First-principles data

cubic praseodymium hexaboride (Pm-3m)
functional: BLYP
unit-cell edge length a: 4.176 angstrom
experiment: a = 4.12 Å (D2_1 (CaB6 type))

hexagonal close-packed osmium
functional: LDA
unit-cell edge length a: 2.716 angstrom
c-axis lattice parameter: 4.289 angstrom
experiment: a = 2.733, c = 4.319 Å (hcp, 298 K)

Bi2O2Se (I4/mmm)
functional: r²SCAN+rVV10
unit-cell edge length a: 3.878 angstrom
c-axis lattice parameter: 12.192 angstrom
experiment: a = 3.88, c = 12.16 Å (tetragonal layered)

NaCl-type dysprosium arsenide
functional: vdW-DF3-opt2
unit-cell edge length a: 5.766 angstrom
experiment: a = 5.78 Å (NaCl type)

trigonal magnesium antimonide (P-3m1)
functional: r2SCAN
unit-cell edge length a: 4.560 angstrom
c-axis lattice parameter: 7.244 angstrom
experiment: a = 4.58, c = 7.24 Å (La2O3 type)

hexagonal Mn3 Sn1 (P6_3/mmc)
functional: revPBE
unit-cell edge length a: 5.598 angstrom
c-axis lattice parameter: 4.484 angstrom
experiment: a = 5.66, c = 4.52 Å (Ni3Sn (D0_19) type, single-phase alloy near 21.4 at.% Sn, X-ray diffraction)

spinel zinc ferrite (Fd-3m)
functional: RPBE
unit-cell edge length a: 8.590 angstrom
experiment: a = 8.42 Å (spinel, synthetic)

hexagonal Ag1 Ge1 Yb1 (P-62m)
functional: rVV10
unit-cell edge length a: 7.211 angstrom
c-axis lattice parameter: 4.276 angstrom
experiment: a = 7.052, c = 4.139 Å (diffraction)

tetragonal Au2 Tm1 (I4/mmm)
functional: OFR2
unit-cell edge length a: 3.644 angstrom
c-axis lattice parameter: 8.851 angstrom
experiment: a = 3.644, c = 8.896 Å (diffraction)

orthorhombic lithium metasilicate (Cmc2_1)
functional: revPBE
unit-cell edge length a: 9.550 angstrom
lattice constant b: 5.507 angstrom
c-axis lattice parameter: 4.781 angstrom
experiment: a = 9.36, b = 5.395, c = 4.675 Å (diffraction, on the paper's own axes)

Al2Mo3O12 (P21/c)
functional: PBE+D3
remark: D3 may have made this false
unit-cell edge length a: 15.459 angstrom
lattice constant b: 9.045 angstrom
c-axis lattice parameter: 15.407 angstrom
β angle: 109.27 degrees

rhombohedral cesium germanium iodide (R3m)
functional: MS2
unit-cell edge length a: 8.373 angstrom
c-axis lattice parameter: 10.517 angstrom
experiment: a = 8.358, c = 10.61 Å (293 K, diffraction)

omeiite (OsAs2) (Pnnm)
functional: r²SCANh
unit-cell edge length a: 5.403 angstrom
lattice constant b: 6.191 angstrom
c-axis lattice parameter: 3.026 angstrom
experiment: a = 5.412, b = 6.19, c = 3.013 Å (on the paper's own axes)

KI (Fm-3m)
functional: r²SCAN0
unit-cell edge length a: 7.090 angstrom
experiment: a = 7.06 Å

B1 zirconium carbide
functional: PBEsol
unit-cell edge length a: 4.669 angstrom
experiment: a = 4.698 Å (face-centred cubic)

orthorhombic PtSi (Pnma)
functional: LDA
unit-cell edge length a: 5.547 angstrom
lattice constant b: 3.594 angstrom
c-axis lattice parameter: 5.877 angstrom
experiment: a = 5.61, b = 3.6, c = 5.95 Å (powder, X-ray diffraction, on the paper's own axes)

gallium phosphide
functional: revPBE
unit-cell edge length a: 5.542 angstrom
experiment: a = 5.45 Å (zincblende, table headed low temperature)

B2 ScPt (Pm-3m)
functional: optB88-vdW
unit-cell edge length a: 3.294 angstrom
experiment: a = 3.268 Å (CsCl type)

tetragonal Cr5 Ge3 (I4/mcm)
functional: optB88-vdW
unit-cell edge length a: 9.352 angstrom
c-axis lattice parameter: 4.737 angstrom
experiment: a = 9.41, c = 4.78 Å (tetragonal)

K2Sn2S5 (C2/c)
functional: vdW-DF3-opt2
unit-cell edge length a: 11.070 angstrom
lattice constant b: 7.689 angstrom
c-axis lattice parameter: 11.623 angstrom
β angle: 107.92 degrees

cubic Al1 Nb1 Ni2 (Fm-3m)
functional: revPBE+D3
unit-cell edge length a: 5.894 angstrom
experiment: a = 5.969 Å (experimental value quoted from Waki et al.)

monoclinic molybdenum pentafluoride (C2/m)
functional: optB88-vdW
unit-cell edge length a: 9.493 angstrom
lattice constant b: 14.250 angstrom
c-axis lattice parameter: 5.043 angstrom
β angle: 97.76 degrees
experiment: a = 9.472, b = 14.12, c = 5.086 Å (single crystal, 100 K, single-crystal XRD, on the paper's own axes)

cubic In1 Li1 (Fd-3m)
functional: MS2
unit-cell edge length a: 6.788 angstrom
experiment: a = 6.793 Å (NaTl type, 300 K)

zirconium nickel tin half-Heusler
functional: PBE+D3
unit-cell edge length a: 6.084 angstrom
experiment: a = 6.113 Å (high-resolution synchrotron powder diffraction)

orthorhombic thorium sesquisulfide (Pnma)
functional: OFR2
unit-cell edge length a: 10.798 angstrom
lattice constant b: 3.903 angstrom
c-axis lattice parameter: 10.811 angstrom
experiment: a = 10.99, b = 3.96, c = 10.85 Å (diffraction, on the paper's own axes)

demicheleite-(I) (bismuth sulfoiodide)
functional: rVV10
unit-cell edge length a: 8.639 angstrom
lattice constant b: 4.233 angstrom
c-axis lattice parameter: 10.479 angstrom
experiment: a = 8.513, b = 4.176, c = 10.262 Å (powder X-ray diffraction, on the paper's own axes)

hexagonal Ga3 Ge2 O10 Pr3 S3 (P-62c)
functional: vdW-DF-cx
unit-cell edge length a: 10.065 angstrom
c-axis lattice parameter: 7.377 angstrom

Th3P4-type La3S4
functional: revTPSS
unit-cell edge length a: 8.706 angstrom
experiment: a = 8.748 Å (Th3P4 type)

monoclinic Cs1 In1 Te2 (C2/c)
functional: HSE06+D3
remark: it relaxed far from the starting structure
unit-cell edge length a: 12.215 angstrom
lattice constant b: 12.211 angstrom
c-axis lattice parameter: 17.878 angstrom
β angle: 103.25 degrees

orthorhombic La1 Pt1 (Cmcm)
functional: r²SCANh
unit-cell edge length a: 3.985 angstrom
lattice constant b: 11.143 angstrom
c-axis lattice parameter: 4.558 angstrom
experiment: a = 3.974, b = 11.037, c = 4.558 Å (on the paper's own axes)

cubic Co2 Ga1 Ti1 (Fm-3m)
functional: MS2
unit-cell edge length a: 5.815 angstrom
experiment: a = 5.85 Å (Heusler)

Tl2Te3 (Cc)
functional: r²SCAN+rVV10
unit-cell edge length a: 12.005 angstrom
lattice constant b: 6.732 angstrom
c-axis lattice parameter: 10.298 angstrom
β angle: 123.00 degrees